Calculations on a Ti_Nb center in tetragonal K1 La1 Na1 Nb1 O5 [P4/nmm] with r²SCAN with HSE06 band edges (remark: further charges may be stable) yield a unpaired electrons (charge +1) of 0.00, a unpaired electrons (charge 0) of 1 and a unpaired electrons (charge -1) of 0.00.
With r²SCAN+rVV10, we obtain for monoclinic Bi1 S3 Y1 [P2₁/m] a layer electron affinity of 4.58 eV, a layer thickness between outermost nuclei of 6.30 Å, a layer spacing in the crystal of 9.07 Å and a shortest contact between layers of 3.69 Å.
Calculations on the (111) surface of cubic Pu1 Sn3 [Pm-3m] (Pu1 Sn3-terminated, with Pu1 Sn3 beneath) with DFT-r2SCAN yield a moment within spheres of topmost atoms (Pu) of 5.23 μB.
With DFT-HSE06, we obtain for the (100) surface of orthorhombic Cd2 Se1 Te2 Zn1 [Cmc2₁] (CdTe-terminated, with ZnSe beneath, from the bulk band edges) an ionization potential of 5.79 eV.
With DFT-HSE06, we obtain for a disordered solid solution of (GaₓAl₁₋ₓ)₂O₃ (x = 0.104) [C2/m] a calculated band gap with spin-orbit coupling of 6.19 eV, a calculated least direct gap of 6.46 eV and a calculated gap bowing of 1.46 eV.
Calculations on C on O's site in SnO [Pmn21] with DFT-HSE06 (remark: further charges may be stable) yield a transition level above valence band (+1/-1) of 0.78 eV, a transition level below conduction band (+1/-1) of 1.30 eV, a transition level above valence band (-1/-2) of 1.38 eV and a transition level below conduction band (-1/-2) of 0.70 eV.
With DFT-r2SCAN, we obtain for the (100) surface of YNiSn [Pnma] (ending in Y over NiSn) a tensile surface stress averaged over directions of 1.2 N/m.
Calculations on cubic Sr₂CrReO₆ (strontium chromium rhenium oxide) [Fm-3m] with DFT-r2SCAN yield a net moment of 0.10 μB per atom. In experiments on Sr2CrReO6 (Fm-3m), the saturation moment per atom is 0.129 μB (film, magnetometry).
Calculations on a Sr_Ag center in tetragonal Ag6 O8 Se1 Si1 [I4₁/amd] (atomic position 8e: 0, 0.25, 0.11) with r²SCAN with HSE06 band edges yield a transition level above valence band (+1/0) of 0.65 eV and a transition level below conduction band (+1/0) of 0.16 eV.
With DD-RSH-CAM, we obtain for a Si_Ga center in rhombohedral As1 Cd1 Ga1 S1 [R3m] a transition level above valence band (+1/0) of 1.63 eV and a transition level below conduction band (+1/0) of 0.00 eV.
With DFT-r2SCAN, we obtain for Y at infinite dilution in hexagonal Cu3 Sn1 [P6₃/mmc] (remark: it replaces Sn; with a chemical potential of 0.0 eV for the replaced atom) a heat of solution from its element of -0.52 eV.
With DD-RSH-CAM, we obtain for a V_Se center in monoclinic S1 Se2 [C2] (remark: From another starting structure this defect rearranged the whole cell, so a lower form exists, its energies are upper limits, and its levels may be wrong) a transition level above valence band (-1/-2) of 1.63 eV and a transition level below conduction band (-1/-2) of 0.63 eV.
Calculations on Al at infinite dilution in cubic Au1 Sc1 [Pm-3m] with DFT-r2SCAN (remark: it replaces Au; with a chemical potential of -1.28 eV for the replaced atom) yield a heat of solution from its element of -0.79 eV.
With DFT-HSE06, we obtain for the (110) surface of cubic Cd1 Mg3 Se4 [P-43m] (MgCdSe₂-terminated, with Mg₂Se₂ beneath, from the bulk band edges) an electron affinity of 3.81 eV.
Calculations on the (001) surface of chi-Fe₅C₂ (FeC-terminated, with Fe beneath) with DFT-r2SCAN yield a work function of 4.25 eV.
With r²SCAN with HSE06 band edges, we obtain for tetragonal Ag2 B1 In1 S4 [I-4] a p type limit above valence band of 0.08 eV and a n type limit below conduction band of 0.87 eV.
With DFT-HSE06, we obtain for a Se_Br center in trigonal cesium bismuth bromide (atomic position 3e: 0.5, 0, 0) (remark: further charges may be stable) a transition level above valence band (+1/-1) of 1.01 eV and a transition level below conduction band (+1/-1) of 2.13 eV.
Calculations on Al on Zn's site in Zn8Se7S [F-43m] (site 16e at 0.13 0.13 0.13) with r²SCAN with HSE06 band edges yield a transition level above valence band (+1/0) of 2.45 eV and a transition level below conduction band (+1/0) of 0.02 eV.
Calculations on the (110) surface of tetragonal Cd1 Te2 Zn1 [I-42d] (Te-terminated, with CdZn beneath, from the bulk band edges) with r²SCAN+rVV10 yield an electron affinity of 3.99 eV.
With DFT-r2SCAN, we obtain for the (010) surface of double perovskite Sr₂SmSbO₆ (O-terminated, with O and SrO beneath, from the bulk band edges) (remark: 4f levels left out) an ionization potential of 6.40 eV.
Calculations on a self-trapped hole in TlSbP2Se6 [P21] with r²SCAN+rVV10 (remark: no self-trapped carrier was found) yield a trapping energy of 0.00 eV.
With DFT-HSE06, we obtain for the (010) surface of CsVF4 [P2/c] (ending in Cs over Cs and 4 F, from the bulk band edges) an ionization potential of 4.63 eV.
With DFT-HSE06, we obtain for the (100) surface of monoclinic K₂RuCl₆ (potassium hexachlororuthenate(IV)) [C2/m] (Cl-terminated, with K beneath, from the bulk band edges) an ionization potential of 6.80 eV.
With r²SCAN+U, we obtain for the (10-14) surface of rhombohedral Bi2 Co1 O6 Ti1 [R3] (O-terminated, with 2 O beneath) a mean surface energy of 0.88 J/m² and a mean tensile surface stress averaged over directions of 0.2 N/m.
With DFT-HSE06, we obtain for a Mg_Ho center in trigonal Cs1 Ho1 K2 O8 P2 [P-3m1] (remark: further charges may be stable; 4f levels left out) a transition level above valence band (0/-1) of 0.81 eV and a transition level below conduction band (0/-1) of 5.99 eV.
Calculations on migration of the Cl_O–V_O pair in zircon-type hafnium silicate (q = +3) with DFT-HSE06 yield a migration barrier (in all three dimensions) of 3.37 eV and a top of the highest hop in which the guest moves of 3.28 eV.
With DFT-HSE06, we obtain for the (101) surface of tetragonal As1 F1 Mg1 Sr1 [P4/nmm] (As-terminated, with MgF beneath, from the bulk band edges) an ionization potential of 5.30 eV.
With DFT-r2SCAN, we obtain for a disordered solid solution of Ni₁₋ₓRhₓ (x = 0.746) [Fm-3m] an energy of formation of 0.04 eV per atom.
Calculations on a disordered solid solution of CdTe₁₋ₓSₓ (x = 0.257) [F-43m] with r²SCAN+rVV10 yield a mixing energy of 19.4 meV/atom, an interaction parameter of 0.203 eV per shared site, a density of 5.62 g/cm³ and a volume above Vegard's law of -0.5 %.
With r²SCAN+rVV10 with HSE06 band edges, we obtain for Si on As's site in BaAs2 [Pc] (site 2a at 0.11 0.49 0.24) a transition level above valence band (0/-1) of 0.03 eV and a transition level below conduction band (0/-1) of 0.79 eV.
Calculations on the Fᵢ–Fᵢ center in α-quartz silica with DFT-r2SCAN (remark: the host may rearrange around F_i–F_i(0); F_i can rearrange into a lower defect) yield a binding energy (positive if they attract) (F_i(0) + F_i(0) → F_i–F_i(0)) of 1.90 eV.
With DD-RSH-CAM, we obtain for a Mg_In center in orthorhombic Al1 In1 N2 [Pna2₁] (remark: further charges may be stable) a transition level above valence band (0/-1) of 0.96 eV and a transition level below conduction band (0/-1) of 2.23 eV.